Computed values

formula; space group; theory; mean atomic volume [Å^3/atom]; experiment
In2Tl2SiS6; #140; r2SCAN+rVV10; 25.9; -
Ta4Ir4Sr7NaO24; #1; DFT (r2SCAN); 12.5; -
Pt3Ni2Ta4; #65; DFT (r2SCAN); 15.0; -
Sn2CaSrO6; #26; r2SCAN+rVV10; 12.8; -
ordered SrGa0.5Al0.5; #194; r2SCAN+rVV10; 35.0; -
Ti2VPbSnC2; P3m1; DFT (r2SCAN); 15.5; -
Li15Al16O32; R-3m; DFT (r2SCAN); 8.1; -
AuMn4B4; #71; DFT-PBEsol; 9.1; -
CuNdSi; #194; DFT (r2SCAN); 20.3; volume 20.01 Å³/atom (diffraction)
Na3BO3; #176; hybrid DFT (HSE06); 12.2; Na3BO3 (P21/c): volume 12.18 Å³/atom (diffraction)
AlLaO3; #140; DFT (r2SCAN); 10.9; AlLaO3 (Pm-3m): volume 11.11 Å³/atom (diffraction)
RuZn5Hg11NaO18; #1; DFT (r2SCAN); 15.8; -
Nb9Cr3S16; #174; DFT (r2SCAN); 19.3; -
VTiO4; #12; r2SCAN+U; 10.2; -
HfSi2N4; #62; DFT (r2SCAN); 8.7; -
BeZn3S4; #121; r2SCAN+rVV10; 18.0; -
AlBeNiCo; #216; DFT (r2SCAN); 10.3; -
WNbO4; #60; r2SCANh; 11.2; -
GaNi3CoGe3; #146; DFT (r2SCAN); 12.3; -
Ti2CaO4; #63; hybrid DFT (HSE06); 10.9; volume 10.87 Å³/atom (diffraction)
defect chalcopyrite In2HgSe4; -; r2SCAN+rVV10; 28.6; volume 28.00 Å³/atom (diffraction)
OsSn16Ti7O48; #65; hybrid DFT (HSE06); 11.5; -
Zr11Lu12PO41N; #8; DFT (r2SCAN); 15.4; -
AlNi5Ge; #123; DFT (r2SCAN); 11.9; -
HfGe11S24; #3; r2SCAN+rVV10; 23.8; -
Ga3Hf5; #193; DFT (r2SCAN); 19.4; volume 19.48 Å³/atom (diffraction)
Cd4Ir; #229; DFT (r2SCAN); 24.1; -
HgBa2RaNa2As2S2; #164; DFT (r2SCAN); 32.3; -
Zr3InC2Bi; #156; DFT (r2SCAN); 18.5; -
Ba8Sr7Pb(O2)16; P1; DFT (r2SCAN); 15.8; -
Cs2CaPt2; Ibam; r2SCAN+rVV10; 36.5; -
Bi2MgCd2I3Br9; P31m; HSEsol; 33.8; -